First-principles data

Compound & Space group & System & observed & Method & Cell volume per atom [Å^3/atom] \\
\hline
AlGa$_3$N$_3$As & Cm, #8 & - & - & HISS & 13 \\
TaW$_5$ & Cmmm, #65 & uniaxial strain ∥ [001]: -3.6% & - & SevenNet-l3i5 (machine-learned potential) & 16 \\
BaCu$_2$HfS$_4$ & I222, #23 & uniaxial strain ∥ [100]: -1.2% & - & PET-OMat-S (machine-learned potential) & 24 \\
La$_3$Al$_4$Ge$_2$ & P$\bar{6}$2m, #189 & - & - & SCAN+rVV10 & 23 \\
In3AlP2As2 & Amm2 & +1.5% uniaxial strain along [001] & - & HSE06 & 26 \\
AgPd & I4$_1$/amd, #141 & - & - & TM & 16 \\
MgScAlO4 & R3m & - & - & PBEsol & 11 \\
TiNb$_2$AlC$_2$ & P3m1, #156 & - & - & r²SCAN & 13 \\
TaPd & P4/nmm & - & - & PBEsol & 16 \\
RbCd4P2Bi & R-3m & - & - & r²SCAN & 28 \\
indium monobismuthide & P4/nmm, #129 & ε$_{biax}$ = +2.4% in the (001) plane & unstrained InBi (P4/nmm): volume = 29.88 Å³/atom (diffraction) & rev-vdW-DF2 & 32 \\
In2GaAlN2P2 & Amm2 & - & - & PET-OMAD-S (machine-learned potential) & 17 \\
InV4SiC2 & P-6m2, #187 & - & - & r²SCAN & 12 \\
Sn$_5$Si$_2$C & P3m1, #156 & P = 2 GPa & - & PBEsol & 25 \\
Ge4SF6 & R3 & - & - & r²SCAN+D3(BJ) & 18 \\
Ga$_3$AlBAs$_5$ & Imm2, #44 & - & - & GFN1-xTB (tight binding) & 21 \\
CsCd$_2$ & Imma, #74 & - & - & PET-OMat-S (machine-learned potential) & 40 \\
ordered In$_{0.25}$Ga$_{0.5}$Al$_{0.25}$Sb & R3m, #160 & - & - & PBEsol & 30 \\
HfSiO4 & I41/amd & +2% biaxial strain in the (110) plane & unstrained HfSiO4 (I41/amd): volume = 10.73 Å³/atom (diffraction) & PBEsol & 11 \\
pentafluorophosphorane & P6$_3$/mmc, #194 & P = 0.5 GPa & - & HSE06+D3 & 13 \\
ordered Cd$_{0.4}$Zn$_{0.6}$S$_{0.2}$Se$_{0.8}$ & R3m, #160 & ε$_{biax}$ = -4.5% in the (11$\bar{2}$0) plane & - & PET-OMat-S+D3(BJ) (machine-learned potential) & 23 \\
Nb$_4$Mo & I4/m, #87 & - & - & PET-OMAD-S (machine-learned potential) & 17 \\
Cs$_3$AuCl$_2$ & I4/mmm, #139 & - & - & HSE06 & 46 \\
antifluorite distrontium silicide & - & ε$_{biax}$ = -1.6% in the (001) plane & unstrained Sr2Si (Pnma): volume = 33.35 Å³/atom (diffraction) & r²SCAN & 36 \\